DFT results

[r2SCAN] bismuth antimonate (P2_1/c): volume = 13.5 Å³ per atom [observed: BiSbO4 (C2/c): volume = 12.86 Å³/atom (293 K, diffraction)]
[HSE06, on the structure from r²SCAN+U, of the electrons alone, at long wavelengths] SrNiTeO6 (P312): refractive index in HSE06 = 2.069, birefringence in HSE06 = 0.442
[r2SCAN] ZnGaAlS4 (I-4), (103) surface plane: surface energy = 0.71 J/m²
[r2SCAN] IrGe4 (P3_121), interstitial boron atom (B(i)): binding energy of one added B atom = -1.82 eV, volume that one added B atom takes up = 3.2 Å³, change of the cell's net moment with one B atom added = 0.00 μB